Simulation summary

When cubic CaF2 (Fm-3m, No. 225) is calculated with PBE, the hole mass (harmonic mean over directions) is 2.027 m_e.

We ran SevenNet-0 (machine-learned potential) on Pb2NbSnO6 (I4mm) (remark: doubtful: it relaxed to a cell whose proportions differ from the given one's by over 8%; without LO-TO splitting) and found that its top optical phonon is 750 cm⁻¹.

We ran WC on trigonal Sc2GaN3 (P3m1, No. 156) (remark: doubtful: it includes the strain energy of another functional's geometry) and found that its energy of formation is -1.49 eV per atom.

When AuCu3Sn4 (C2) (-0.5% biaxial strain in the (001) plane) is calculated with PET-MAD-S 1.6 (machine-learned potential), the volume is 19.7 Å³ per atom.

We ran revPBE+D3(BJ) on Cd2SeTe (R3m) (+1% biaxial strain in the (0001) plane) and found that its lowest optical phonon at the zone centre (negative if imaginary) is 25.81 cm⁻¹.

We ran PBEsol+D3(BJ) on tetragonal ordered ZnS0.6Te0.4 (I-4m2, No. 119) and found that its energy of formation is -0.48 eV per atom.

When monoclinic AlIn2Sc2BN6 (Cm, No. 8) is calculated with LDA (remark: doubtful: it includes the strain energy of another functional's geometry), the energy of formation is -1.15 eV per atom.

When cubic ordered Mg0.75Zn0.25 (Pm-3m, No. 221) is calculated with PET-OMat-S (machine-learned potential), the lowest optical phonon at the zone centre (negative if imaginary) is 116.5 cm⁻¹.

We ran MACE-MPA-0+D3(BJ) (machine-learned potential) on BaFCl (P4/nmm) (+2.25% biaxial strain in the (001) plane) and found that its volume is 24.1 Å³ per atom. Measurements on unstrained BaFCl (P4/nmm) find a volume of 23.56 Å³/atom (diffraction).

We ran PBE on rhombohedral AlH3 (R-3c, No. 167) (biaxial ε_∥ = -2.25%, (10-10) plane) and found that its volume is 8.2 Å³ per atom. In experiments on unstrained AlH3 (Pnnm), the volume is 9.52 Å³/atom (293 K, diffraction).

We ran MACE-MPA-0 (machine-learned potential) on trigonal Ni3PdSi2 (P-3m1, No. 164) (pressure: 6 GPa) and found that its volume is 11.5 Å³ per atom.

We ran PBEsol on a 2D sheet of CdI2 and found that its mean distance to the nearest neighbour is 2.972 Å, its height between the outermost atoms is 3.408 Å, its lattice constant a is 4.218 Å and its mean distance from the Cd site to its 6 nearest neighbours is 2.972 Å.

We ran PBEsol on CoCuGeSi (Pm) (-0.8% uniaxial strain along [010]) and found that its lattice constant a is 5.288 Å, its lattice constant b is 3.359 Å, its lattice constant c is 5.814 Å, its density is 7.178 g/cm³, its mean distance to the nearest neighbour is 2.310 Å and its shortest distance from Ge to its first shell of neighbours is 2.310 Å.

When cubic Zr3GeO8 (P-43m, No. 215) is calculated with PBEsol, the bulk modulus is 234 GPa.

We ran SevenNet-l3i5 (machine-learned potential) on rhombohedral Ag5As (R32, No. 155) and found that its volume is 18.2 Å³ per atom.

We ran r²SCAN on monoclinic MnCr3Se4 (P2/m, No. 10) ([100] axis strained uniaxially by +3.6%) and found that its net moment is 0.10 μB per atom.

When LiMo2O4 (Fd-3m) is calculated with LDA (remark: doubtful: it includes the strain energy of another functional's geometry), the energy of formation is -2.12 eV per atom.

When TaWS4 (P-6m2) is calculated with PBE+D3(BJ), the density of states within about 0.2 eV of the Fermi level is 0.385 states/eV per atom, the shear modulus (Hill average) is 39.25 GPa, the Young's modulus (Hill average) is 97.49 GPa, the elastic constant C11 is 223.2 GPa, the elastic constant C12 is 61.02 GPa and the elastic constant C13 is 8.65 GPa.

We ran AM05 on monoclinic GeCSe4 (C2/m, No. 12) and found that its computed smallest direct gap is 0.672 eV.

When orthorhombic Cu3Rh (Cmmm, No. 65) is calculated with PBEsol, the lowest optical phonon at the zone centre (negative if imaginary) is 88.26 cm⁻¹.

We ran PBEsol on tetragonal CuGdLaO4 (I4mm, No. 107) and found that its lattice constant a is 3.903 Å, its lattice constant c is 12.16 Å, its density is 7.597 g/cm³ and its mean distance to the nearest neighbour is 2.143 Å.

We ran r²SCAN+D3(BJ) on a 2D sheet of In2Te3 (isotropic in-plane strain of +1.5%) and found that its density of states within about 0.2 eV of the Fermi level is 0.273 states/eV per atom.

We ran PBEsol on cubic Co2Ta (Fd-3m, No. 227) (+1% biaxial strain parallel to (111), zero out-of-plane strain) and found that its mean distance to the nearest neighbour is 2.487 Å, its shortest distance from Ta to its first shell of neighbours is 2.752 Å and its longest distance from Ta to its first shell of neighbours is 2.895 Å.

When trigonal Sn2CuAu (P-31m, No. 162) is calculated with PBEsol, the energy of formation is -0.14 eV per atom.